Simulation summary

r²SCAN+U run on titanium(III) oxide (Ti2O3) (space group C2/c) finished: volume = 10.9 Å3/atom [experiment: Ti2O3 (R-3c): volume 10.53 Å³/atom (diffraction)]
r2SCAN meta-GGA run on ZrOs3B2 (space group P6/mmm) finished: net spin moment = 0.00 μB/atom
r²SCANh run on hexagonal FeInO3 (space group P63/mmc) finished: formation enthalpy = -1.83 eV atom⁻¹
r²SCAN linear response run on CuMgO2 (space group P4/mmm) (remark: above the gap, and may be far too high) finished: magnon band width W_mag (linear-response method) = 636 meV